DFT results

Q: What does r2SCAN+rVV10 shifted to the HSE06 gap give for NaLiAg2I4 [I-4]?
A: The refractive index in the long-wavelength limit is 1.92, the ion-clamped dielectric constant is 3.69, the index of refraction n for 589 nm light is 1.99, the optical anisotropy Δn in the long-wavelength limit is 0.008, the birefringence at a wavelength of 589 nm is 0.010 and the V-number is 20.

Task: estimate the DFT-r2SCAN result for ScRhCuSi2 [I-4m2].
Answer: real permittivity ε′ at 633 nm -0.07 and absorptive part ε2 of the complex permittivity for 633 nm light 14

Q: What does DFT-r2SCAN give for YTi2Sn [#63]?
A: The magnetization is 0.047 T and the spin polarization ratio at the Fermi level is 19 %.

Q: What does r2SCAN+rVV10 give for Dy6FeSb2 [#189]?
A: The mean Bader basin volume V_Bader of Dy is 21.5 Å³, the mean Bader basin volume V_Bader of Fe is 31.6 Å³ and the mean Bader basin volume V_Bader of Sb is 39.0 Å³.

Task: estimate the r2SCAN+rVV10 result for RaPbI4 [#12].
Answer: effective mass of electrons 0.51 m_e

Q: What does DFT-r2SCAN give for Ni6GeTe2 [#107]?
A: The 5s-projected electron count per Te site in the occupied bands is 1.8, the band center ε_5s − EF of occupied Te states is -12.64 eV, the 5p-projected electron count per Te site in the occupied bands is 4.3 and the band center ε_5p − EF of occupied Te states is -4.71 eV.

Q: What does DFT-r2SCAN give for Hf7As2P2 [#44]?
A: The mean Bader basin volume V_Bader of Hf is 16.5 Å³, the mean Bader basin volume V_Bader of As is 23.6 Å³ and the mean Bader basin volume V_Bader of P is 21.2 Å³.

Q: What does DFT-r2SCAN give for Sr3Zn2Al9 [#71]?
A: The Sr 4d projected DOS at the Fermi level (states/eV per Sr atom) is 0.45, the Zn 3d projected DOS at the Fermi level (states/eV per Zn atom) is 0.011 and the Al 3p projected DOS at the Fermi level (states/eV per Al atom) is 0.26.

Task: estimate the DFT-r2SCAN result for Sr2YCu2NbO8 [P4/mmm].
Answer: largest magnetic moment from the spin density integrated over an atomic sphere 0.51 μB

Task: estimate the r2SCAN+rVV10 result for C7H9AuCl2N [#12].
Answer: volume 10.9 A^3/atom
In experiments on C7H9AuCl2N (C2/m), the volume is 11.88 Å³/atom (298 K, diffraction).

Q: What does DFT-r2SCAN give for Ba3Pt8Au [#160]?
A: The L* is 79, the CIELAB a* is 0.00, the CIELAB b* is 5 and the chroma (C*ab) is 5.

Task: estimate the r2SCAN shifted to the HSE06 gap result for CaAl2O(BO3)2 [#167].
Answer: refractive index in the long-wavelength limit 1.53, ion-clamped dielectric constant 2.35, index of refraction n for 589 nm light 1.54, optical anisotropy Δn in the long-wavelength limit 0.044, birefringence at a wavelength of 589 nm 0.046 and V-number 72